Compound  Space group  Case  Functional  Remark  Result  experimental value
SiPH$_{6}$Br  Cm  -  DFT-HSE06  -  theoretical least direct gap 5.89 eV  -
Li$_{5}$BO$_{4}$  I4$_{1}$/amd  -  DFT-HSE06  -  theoretical least direct gap 6.41 eV  -
TbDy2O3Cl3  Cmme  -  DFT-PBE  4f levels left out  theoretical least direct gap 5.15 eV  -
MgCd2TeS2  I-4m2  -  DFT-HSE06  -  theoretical least direct gap 1.84 eV  -
β-NbON  -  -  r2SCANh  -  theoretical least direct gap 2.82 eV; density 6.40 g/cm³; energy above competing phases -70 meV/atom  NbON (P21/c): optical gap = 2.1 eV (at an unstated temperature, on a film)
ZrI$_{2}$Cl  Pmm2  -  DFT-HSE06  -  theoretical least direct gap 0.58 eV  -
wurtzite AlP  P6$_{3}$mc  -  DFT-HSE06  -  theoretical least direct gap 3.22 eV  AlP (phase not stated): smallest direct gap = 3.62 eV (77 K)
cubic inverse perovskite Ca$_{3}$GeO  -  without spin polarization  DFT-r2SCAN  -  theoretical least direct gap 0.24 eV  Ca3GeO (Imma): band gap = 0.8 eV (powder, diffuse reflectance)
Cr2MoO6  P42/mnm  -  DFT-HSE06  -  theoretical least direct gap 2.46 eV; density 5.34 g/cm³  -
Cu2TaPN4  Pc  -  DFT-HSE06  -  theoretical least direct gap 2.76 eV  -
post-aragonite SrCO3  Pmmn  -  DFT-HSE06  -  theoretical least direct gap 6.75 eV; density 4.13 g/cm³; energy above competing phases 112 meV/atom  SrCO3 (Pnma): density = 3.7 g/cm³ (288 to 298 K)
Ba4CuO5  Cmcm  -  r2SCAN+rVV10  -  theoretical least direct gap 1.03 eV  -
BeCO$_{3}$  Pna2$_{1}$  -  PBE0  -  theoretical least direct gap 8.98 eV; density 2.16 g/cm³; energy above competing phases 41 meV/atom  -
Pb(OH)$_{4}$  P2$_{1}$  without spin polarization  r2SCAN+rVV10  -  theoretical least direct gap 1.91 eV  -
SrHfGeO$_{5}$  C2/c  -  DFT-HSE06  -  theoretical least direct gap 5.49 eV; density 6.18 g/cm³; energy above competing phases -17 meV/atom  -
monoclinic Li$_{2}$CO$_{3}$  -  -  DFT-PBE  -  theoretical least direct gap 5.27 eV  optical gap = 7.5 eV (roughly, between 7.1 and 7.6 eV by the onset's assumed shape, at 295 K, by reflection electron energy loss spectroscopy)